Calculations on the (100) surface of InAl2Sb3 (space group I-4m2) (11.1 Å film) with DFT-r2SCAN yield an electron affinity of 4.13 eV. With DFT-PBE, we obtain for a (11-20)-oriented Sn2AsI surface (space group R-3m) (film 4.2 angstroms in thickness) an electron affinity of 3.61 eV. Calculations on a (11-20)-oriented SnSi5 surface (space group P3m1) (film thickness: 7.9 Å, termination: H) with HSEsol yield an electron affinity of 3.37 eV. Calculations on a (110)-oriented zinc-blende indium phosphide surface (space group F-43m) (film 12.5 angstroms in thickness) with DFT-PBE yield an electron affinity of 4.08 eV. Experimentally, it has an electron affinity of 4.4 eV ((110) face, derived from the photoelectric threshold). Calculations on a (001)-oriented Hf2N2O surface (space group C2/c) (film 7.2 angstroms in thickness) with PBE0@PBE yield an electron affinity of 3.15 eV. Calculations on a (0001)-oriented hexagonal lanthanum chloride surface (film 6.5 angstroms in thickness) with r²SCAN+D4 yield an electron affinity of 2.84 eV. Calculations on a (11-20)-oriented zinc metagermanate ilmenite surface (film 5.0 angstroms in thickness) with DFT (LDA) yield an electron affinity of 5.41 eV. Calculations on a freestanding sheet of rhombohedral germanium selenide (space group R3m) (N = 2 layers) with DFT (LDA) (remark: doubtful) yield an electron affinity of 4.56 eV. As measured, GeSe (Pnma) has an electron affinity of 4.27 eV (ionisation energy less the band gap). Calculations on the (001) surface of orthorhombic InS (space group Pnnm) (7.9 Å film) with r²SCAN+D4 yield an electron affinity of 4.10 eV. With HSE06@PBE, we obtain for a (11-20)-oriented magnesium silicon nitride surface (space group R3m) (film 7.7 angstroms in thickness) an electron affinity of 2.97 eV. Calculations on As substituting for Se in a sheet of Al2SeS (1 in 9) with DFT-PBE (remark: doubtful) yield an electron affinity of 5.24 eV. Calculations on a (11-20)-oriented CuPt-ordered InSb0.5As0.5 surface (film 6.7 angstroms in thickness) with DFT (LDA) yield an electron affinity of 4.75 eV.